- ordered AlP0.5As0.5 [P3m1]: GGA-PBEsol bulk modulus 79 GPa
- elpasolite-type Cs2AgInF6: GGA-PBE bulk modulus 40 GPa
- Sr [Fm-3m]: GGA-PBE bulk modulus 12 GPa; vs measured: bulk modulus 11.83 GPa (isothermal, piston-cylinder compression)
- ordered NiGe0.5Si0.5 [P21/c]: MACE-MPA-0 (machine-learned potential) bulk modulus 148 GPa
- NiCu2Al6 [P-3m1]: PET-OMat-S (machine-learned potential) bulk modulus 96 GPa
- ordered InP0.5As0.5 [R3m]: MACE-MPA-0 (machine-learned potential) bulk modulus 60 GPa
- ordered ZnS0.5Se0.5 [P3m1]: GGA-PBE bulk modulus 62 GPa
- Ga3PAs2 [I-4m2], on the lattice of In3PAs2: GFN1-xTB (tight binding) bulk modulus 27 GPa
- L10 FePt [P4/mmm]: EAM (force field) bulk modulus 214 GPa; vs measured: FePt (L1_0 tetragonal, P4/mmm): bulk modulus 231 GPa (300 K, high-pressure synchrotron powder XRD)
- RuNi7Si4 [P-3m1]: PET-OMat-S (machine-learned potential) bulk modulus 212 GPa
- fluorite-type SnO2: r²SCAN bulk modulus 227 GPa; vs measured: SnO2 (P42/mnm): bulk modulus 205 GPa
- Sr2InTaO6 [P4/mmm]: MACE-MPA-0 (machine-learned potential) bulk modulus 147 GPa
- moissanite-6H (SiC), started as P63mc: LDA bulk modulus 228 GPa; vs measured: bulk modulus 226 GPa (6H polytype, single crystal, 300 K, single-crystal XRD in diamond anvil cell)
- ordered Ta0.75Nb0.25C [Pm-3m]: GGA-PBE bulk modulus 319 GPa
- CaTiO2S [P4/mmm]: MACE-MPA-0 (machine-learned potential) bulk modulus 125 GPa
- TaVC2 [P4/mmm]: GGA-PBE bulk modulus 308 GPa
- CsGeCl3 [Pm-3m], on the lattice of CsGeBr3: AM05 bulk modulus 14 GPa
- NiCuAl [F-43m]: GGA-PBE bulk modulus 113 GPa
- Co3Pd [P-6m2]: SevenNet-0 (machine-learned potential) bulk modulus 175 GPa
- Na6CdBr8 [Fm-3m]: PET-OMAD-S (machine-learned potential) bulk modulus 17 GPa
- fcc Cu: GGA-PBE bulk modulus 147 GPa; vs measured: bulk modulus 137 GPa (300 K)
- PbCd2S3 [Cc], Cc order: GGA-PBE bulk modulus 40 GPa
- face-centered cubic Ti: GGA-PBEsol bulk modulus 117 GPa; vs measured: Ti (P63/mmc): bulk modulus 105.1 GPa (isothermal)
- Co3GaN [Pm-3m], on the lattice of Cr3GaN: PET-OMat-S (machine-learned potential) bulk modulus 142 GPa